Simulation summary

(010) monoclinic RbBr2Cl surface (No. 8), 7.7-Å-thick slab
functional: HSE
theoretical Eg (direct): 3.152 eV

RhF3 (Fd-3m), Br substituting for F, 1 in 24
functional: HSE
unit cell dimension a: 10.39 Å
average of the 2 shortest interatomic distances from the doping site: 2.364 Å
lattice volume change on a per-atom basis: 2.708 %

tetragonal Sn2GaIn (No. 123), cadmium-for-gallium substitution (CdGa), 1 in every 8 substituted
functional: HSE
remark: doubtful: the k-mesh, or the interpolation on it, may be too coarse
ΔE_sub: 0.5 eV

tetragonal Ir2SrAs2 (No. 139), silicon-for-arsenic substitution (SiAs), 1 in every 10 substituted
functional: r²SCAN
average DOS within approximately ±0.4 eV of the Fermi level: 0.382 states/eV per atom

rhombohedral Sc2YN (No. 166)
functional: GGA-PBEsol
remark: without LO-TO splitting
ω_max(Γ): 441 cm⁻¹

Au4InSnSb2 (I4/mmm), (100) surface, 11.3 Å film
functional: HSE
WF: 4.5 eV

trigonal Al8CaSr3 (No. 156), neutral nitrogen in an interstitial position (N_i), supercell of 36 atoms
functional: BEEF-vdW
average DOS within approximately ±0.4 eV of the Fermi level: 0.471 states/eV per atom

(11-20) trigonal WTaN2 surface (No. 156), 7.5-Å-thick slab
functional: HSE03
remark: doubtful: the gap is so narrow that the bands may be crossed or inverted
theoretical Eg (direct): 0.113 eV

(100) monoclinic SnAg2BaS2Se2 surface (No. 5), 12.3-Å-thick slab
functional: HSE
surface energy: 0.2 J/m^2

orthorhombic RhV (No. 65)
functional: r²SCAN+SOC
average DOS within approximately ±0.2 eV of the Fermi level: 0.589 states/eV per atom
mean magnitude of the group velocity on the Fermi surface: 3.119 10⁵ m/s

(100) tetragonal ZnHg4S5 surface (No. 119), 4.1-Å-thick slab
functional: r²SCAN
remark: doubtful: it includes the strain energy of another functional's geometry
surface energy: 0.2 J/m^2

monoclinic Mo2WGe3Si3 (No. 8), neutral germanium vacancy (VGe) (next to 3 Mo, 5 Si and 2 W), supercell of 27 atoms
functional: HSE
average DOS within approximately ±0.4 eV of the Fermi level: 0.319 states/eV per atom

orthorhombic La3Si2CO9F3 (No. 38)
functional: GGA-PBEsol
conduction-band effective mass: 0.73 m0

(001) monoclinic GaKSe2 surface (No. 15), 5.4-Å-thick slab
functional: HISS
ionisation energy: 6.2 eV

tetragonal RhSc4Mg3 (No. 123)
functional: GGA-PBEsol
Debye temperature from elastic wave velocities: 303.0 K

ScRh6Ga5 (Cmmm)
functional: r²SCAN
ΔHf: -0.8 eV atom⁻¹

tetragonal GaRh5Mg2B2 (No. 127), zinc-for-gallium substitution (ZnGa), 1 in every 4 substituted
functional: GGA-PBEsol
ΔE_sub: 0.8 eV

(001) orthorhombic Pt2GeSn surface (No. 59), 13.7-Å-thick slab
functional: r²SCAN
remark: doubtful
WF: 4.5 eV

HfCoNiGa (F-43m), (110) surface, 8.5 Å film
functional: r²SCAN
magnetic moment: 0.3 μB/atom

ZrSe3 (P21/m)
functional: r²SCAN+rVV10
unit cell dimension a: 5.439 Å
cell length b: 3.763 Å
lattice constant c: 9.491 Å
lab value: a = 5.415, b = 3.753, c = 9.473 Å (295 K, powder X-ray diffraction, on the paper's own axes)

Nb2TiSiC4 (P3m1), V substituting for Nb (site 2 of 2), 1 in 8
functional: r²SCAN
ΔE_sub: 0.0 eV

(001) tetragonal Cu8Ni surface (No. 139), 3.6-Å-thick slab
functional: N12
remark: doubtful: it includes the strain energy of another functional's geometry
surface energy: 1.7 J/m^2

UPdGa (P-62m), (10-10) surface, 5.9 Å film
functional: GGA-PBEsol
surface energy: 1.8 J/m^2

Cd6SSe2Te3 (Cm)
functional: M08-HX
theoretical maximum bandgap in the neighbourhood of the Fermi energy: 3.574 eV
theoretical occupied-unoccupied gap: 3.574 eV

CrCu2S4, neutral copper vacancy (VCu) in a sheet, supercell of 28 atoms
functional: r²SCAN
remark: doubtful
total spin magnetic moment of the cell: 1 Bohr magnetons

monoclinic Sn2S3Se (No. 12), two-dimensional structure, 1-layer-thick film
functional: r²SCAN+D3(BJ)
electron affinity (EA): 5.2 eV

(100) orthorhombic W2B3 surface (No. 44), 7.6-Å-thick slab
functional: r²SCAN+SOC
WF: 5.1 eV

NiGe4 (P4/nbm), (101) surface, 3.8 Å film
functional: r²SCAN
WF: 4.8 eV

tetragonal ZnIrMg6 (No. 139), cadmium-for-zinc substitution (CdZn), 1 in every 9 substituted
functional: SevenNet-l3i5 (machine-learned potential)
remark: doubtful: it relaxed to a cell whose proportions differ from the given one's by over 8%
ΔE_sub: 0.0 eV

B2 FeCo (No. 221), iridium-for-cobalt substitution (IrCo), 1 in every 16 substituted
functional: r²SCAN
unit cell dimension a: 2.852 Å
average of the 8 shortest interatomic distances from the doping site: 2.525 Å
lattice volume change on a per-atom basis: 1.469 %

Mo6PtAl (P-4m2), neutral Mo-on-Al antisite, 32-atom cell
functional: HSE
average DOS within approximately ±0.4 eV of the Fermi level: 0.578 states/eV per atom

Zn2Sn2SiGeO10 (C2)
functional: HSE
remark: doubtful: it includes the strain energy of another functional's geometry
mixing energy relative to ZnSnGeO5 and ZnSnSiO5 in the C2/c structure: 3.550 meV atom⁻¹